wakefieldite (YVO4) by r²SCAN0 -> calculated minimum vertical gap between the valence and conduction bands 5.69 eV [lab value: band gap = 3.8 eV (zircon, single crystal, optical absorption and reflectance)]
monoclinic Cs2 Hg3 I8 (Cm), on the r2SCAN+rVV10 structure by QSGW with the vertex -> calculated minimum vertical gap between the valence and conduction bands 3.55 eV
ilmenite NiTiO3 (R-3) by vdW-DF2 -> calculated minimum vertical gap between the valence and conduction bands 1.43 eV
tetragonal Br6 Te1 Tl2 (P4/mnc), on the r2SCAN+rVV10 structure by G₀W₀@PBE -> calculated minimum vertical gap between the valence and conduction bands 3.35 eV [lab value: optical gap = 2.06 eV (optical)]
tetragonal O1 Te1 Th1 (P4/nmm), on the r2SCAN structure by mBJ (remark: it relaxed far from the starting structure) -> calculated minimum vertical gap between the valence and conduction bands 1.14 eV [lab value: optical gap = 1.45 eV (at an unstated temperature, by optical absorption, on a single crystal)]
n = 2 Ruddlesden–Popper Sr3Ti2O7, on the r2SCAN structure by HSE06 with spin-orbit coupling -> calculated minimum vertical gap between the valence and conduction bands 3.71 eV
rock-salt SrS (Fm-3m) by HSEsol -> calculated minimum vertical gap between the valence and conduction bands 3.81 eV [lab value: smallest direct gap = 4.83 eV (NaCl structure, 2 K, at X)]
monoclinic K2 O5 Si2 (Cc) by HSEsol -> calculated minimum vertical gap between the valence and conduction bands 6.15 eV
CoTiO3 (R-3), on the r2SCAN+U structure by B3LYP -> calculated minimum vertical gap between the valence and conduction bands 3.83 eV
NiCr2O4 (Fd-3m) by MS2 -> calculated minimum vertical gap between the valence and conduction bands 1.34 eV [lab value: optical gap = 1.8 eV (spinel, ceramic, 298 K, UV-Vis absorption)]
cubic Be1 Te1 (F-43m), on the r2SCAN structure by evGW0 -> calculated minimum vertical gap between the valence and conduction bands 5.18 eV [lab value: smallest direct gap = 4.2 eV]
rock-salt VN (Fm-3m) by r²SCANh -> calculated minimum vertical gap between the valence and conduction bands 1.10 eV